Within SevenNet-l3i5 (machine-learned potential), MgB$_{2}$Te$_{4}$ in I4/m is found to have an atomic volume of 27.9 Å^3/atom.
Within r2SCAN meta-GGA, IrCo$_{3}$Ag$_{4}$Te$_{8}$ in R$\bar{3}$m is found to have an atomic volume of 25.7 Å^3/atom.
Ru$_{4}$YSi$_{6}$ in I$\bar{4}$2m (-4.5% axial strain in the [110] direction) was studied in MACE-MPA-0 (machine-learned potential), where its atomic volume equals 16.4 Å^3/atom.
Ga$_{4}$FeSc$_{2}$Ge$_{2}$ in I4/mmm was studied in GAM, where its atomic volume equals 17.4 Å^3/atom.
Ag9NTe3 in Pm-3m was studied in PET-MAD-S 1.6 (machine-learned potential), where its atomic volume equals 21.2 Å^3/atom.
Within GGA-PBEsol, CdZnSe2 in P3m1 is found to have an atomic volume of 25.3 Å^3/atom.
In experiments on unstrained GeAsSe (Pnna), the volume is 24.94 Å³/atom (diffraction). GeAsSe in Pnna (+3% axial strain in the [100] direction) was studied in PET-MAD-S 1.6+D3(BJ) (machine-learned potential), where its atomic volume equals 25.9 Å^3/atom.
InAuGeS$_{4}$ in I$\bar{4}$ was studied in WC, where its atomic volume equals 23.4 Å^3/atom.
Within r2SCAN meta-GGA, Ni$_{3}$Au$_{2}$B$_{2}$ in C2/m is found to have an atomic volume of 11.0 Å^3/atom.
Within PET-OMAD-S (machine-learned potential), Al$_{6}$GaIn$_{3}$As$_{6}$Sb$_{4}$ in C2 (+2% axial strain in the [100] direction) is found to have an atomic volume of 27.0 Å^3/atom.
MoNiCl$_{6}$ in R$\bar{3}$ was studied in HSE06 hybrid DFT, where its atomic volume equals 21.9 Å^3/atom.
Within GGA-PBEsol, perovskite FeSrO$_{3}$ (+2% equibiaxial strain in (111)) is found to have an atomic volume of 11.2 Å^3/atom.
Within GGA-PBEsol, ordered SnS₀.₁Se₀.₁Te₀.₈ in C2/m, #12 is found to have an atomic volume of 29.7 Å^3/atom.
MnMg$_{2}$Se$_{3}$ in Imm2 (parallel spin configuration) was studied in r2SCAN meta-GGA, where its atomic volume equals 26.0 Å^3/atom.
Al$_{2}$Ga$_{3}$InAs$_{2}$Sb$_{4}$ in P1 was studied in r2SCAN meta-GGA, where its atomic volume equals 27.8 Å^3/atom.
Zr$_{3}$Se$_{2}$Te$_{4}$ in P$\bar{3}$m1 (-1.5% equibiaxial strain in (0001)) was studied in HSE06+D3(BJ), where its atomic volume equals 25.8 Å^3/atom.
HfSe$_{2}$ in R$\bar{3}$m was studied in rev-vdW-DF2, where its atomic volume equals 25.6 Å^3/atom.
Within r2SCAN meta-GGA, Mg$_{3}$CdBe$_{3}$S$_{7}$ in R3m is found to have an atomic volume of 19.3 Å^3/atom.
Within GGA-PBEsol, Al$_{4}$NiGdGe$_{2}$ in R$\bar{3}$m is found to have an atomic volume of 18.3 Å^3/atom.
Within r2SCAN+D3(BJ), SnPt2S2Se4 in P3m1 is found to have an atomic volume of 21.8 Å^3/atom.
Within r2SCAN meta-GGA, LiRbGeF$_{6}$ in P312 is found to have an atomic volume of 15.3 Å^3/atom.
NiTaGe in Pnma was studied in GGA-PBEsol, where its atomic volume equals 13.9 Å^3/atom.
Within HSE06 hybrid DFT, MgNbVO6 in Cm is found to have an atomic volume of 11.7 Å^3/atom.
Within PET-OMat-S+D3(BJ) (machine-learned potential), CBrAs in R3m is found to have an atomic volume of 28.5 Å^3/atom.
Within PET-MAD-S 1.6 (machine-learned potential), Zn$_{5}$MgSe$_{2}$Te$_{4}$ in P3m1 is found to have an atomic volume of 27.3 Å^3/atom.
Within r2SCAN meta-GGA, AgCsBr$_{2}$I in I4/mmm is found to have an atomic volume of 34.7 Å^3/atom.
Within MACE-MPA-0 (machine-learned potential), NbHfCSi in R3m is found to have an atomic volume of 15.0 Å^3/atom.
InNbP2O8 in C2/m (at 6 GPa) was studied in r2SCAN meta-GGA, where its atomic volume equals 13.0 Å^3/atom.
In experiments on TiTe (P63/mmc) at ambient pressure, the volume is 20.34 Å³/atom (diffraction). NiAs-type TiTe in P6$_{3}$/mmc (pressurized to 3 GPa) was studied in r2SCAN+D3(BJ)-ATM, where its atomic volume equals 20.3 Å^3/atom.
Within r2SCAN meta-GGA, AlY$_{3}$Mg$_{2}$ in P$\bar{3}$m1 is found to have an atomic volume of 26.0 Å^3/atom.
Measurements on SrMg3SiN4 (I41/a) find a volume of 12.40 Å³/atom (293 K, diffraction). Within r2SCAN meta-GGA, SrMg3SiN4 in Cm is found to have an atomic volume of 12.5 Å^3/atom.
Within CHGNet 0.3.0 (machine-learned potential), Co$_{3}$Ru$_{4}$Nb in Cmm2 (pressurized to 1.5 GPa) is found to have an atomic volume of 13.1 Å^3/atom.